Computed values

Formula & Space group & Theory & Remark & Volume [Å³/atom] & experiment \\
\hline
orthorhombic NaBiS2 (sodium bismuth disulfide) & #43 & PBEsol & - & 23.0 & - \\
ZrCoH3 & Cmcm & r2SCAN+rVV10 & doubtful & 7.9 & - \\
orthorhombic Cd2Hg2S3Se & #25 & PET-MAD-S 1.6 (machine-learned potential) & - & 26.6 & - \\
beta-RuP4 & P-1 & PET-OMAD-S (machine-learned potential) & - & 15.3 & volume = 15.44 Å³/atom (diffraction) \\
monoclinic InAlSb2 & #8 & PET-OMat-S+D3(BJ) (machine-learned potential) & - & 32.0 & - \\
orthorhombic TiTaAl2 & #47 & PBEsol & - & 16.0 & - \\
Ga5N2PSb2 & Cm & optB88-vdW & - & 20.0 & - \\
IrMoO5 & Pm & PBEsol & - & 12.9 & - \\
monoclinic Ag2Ga2SeS3 & #5 & PBEsol & - & 21.7 & - \\
ZnSiN2 & P3m1 & SevenNet-l3i5 (machine-learned potential) & - & 10.8 & - \\
cubic HfNiSi & #216 & SevenNet-0 (machine-learned potential) & - & 16.3 & - \\
orthorhombic CoNiRuSi6 & #44 & PBEsol & - & 13.4 & - \\
half-Heusler YNiSb & - & SevenNet-l3i5 (machine-learned potential) & - & 21.4 & volume = 20.96 Å³/atom (diffraction) \\
orthorhombic HfSiO4 (hafnium(IV) silicate) & #47 & PBE & - & 10.6 & HfSiO4 (I41/amd): volume = 10.73 Å³/atom (diffraction) \\
tetragonal Ga3AsSb2 & #119 & PET-OMat-S (machine-learned potential) & - & 27.9 & - \\
orthorhombic FeCoNi & #44 & PET-OMat-S (machine-learned potential) & - & 11.1 & - \\
orthorhombic PbSO3 (lead sulphite) & #62 & SevenNet-l3i5 (machine-learned potential) & - & 15.5 & PbSO3 (P21/m): volume = 14.77 Å³/atom (diffraction) \\
PbSnSb2 & P-6m2 & LDA & - & 34.9 & - \\
KF & Fm-3m & r²SCAN & - & 18.8 & volume = 19.11 Å³/atom (diffraction) \\
SnPbSi4C5Ge & Pm & PET-MAD-S 1.6 (machine-learned potential) & - & 14.0 & - \\
trigonal SnSeTe & #156 & PET-OMAD-S (machine-learned potential) & - & 26.7 & - \\
Au3AgCu2Sn2 & Pm & PET-OMAD-S (machine-learned potential) & - & 17.1 & - \\
rhombohedral WO3 (tungstia) & #167 & PBE & - & 14.0 & WO3 (P21/c): volume = 13.22 Å³/atom (diffraction) \\
monoclinic Pt3SSe5 & #8 & LDA & - & 19.3 & - \\
monoclinic Sn2GeS2Se4 & #8 & PET-MAD-S 1.6+D3(BJ) (machine-learned potential) & - & 23.9 & - \\
GeSiO4 & Cmmm & MACE-MPA-0 (machine-learned potential) & - & 8.9 & - \\
monoclinic NaScZn4N4 & #10 & PBEsol & - & 11.2 & - \\
PtNiSi & P3m1 & PET-OMat-S (machine-learned potential) & - & 13.6 & - \\
monoclinic Ge3Si5 & #8 & PBE & - & 21.7 & - \\
Au (gold) & - & r²SCAN & - & 17.5 & volume = 16.88 Å³/atom (293 K, diffraction) \\
tetragonal K2PdBr4 (dipotassium tetrabromopalladate) & #123 & PBE & - & 36.0 & volume = 33.79 Å³/atom (diffraction) \\
1T-titanium(IV) selenide & - & r2SCAN+D3(BJ) & - & 21.8 & volume = 21.60 Å³/atom (diffraction) \\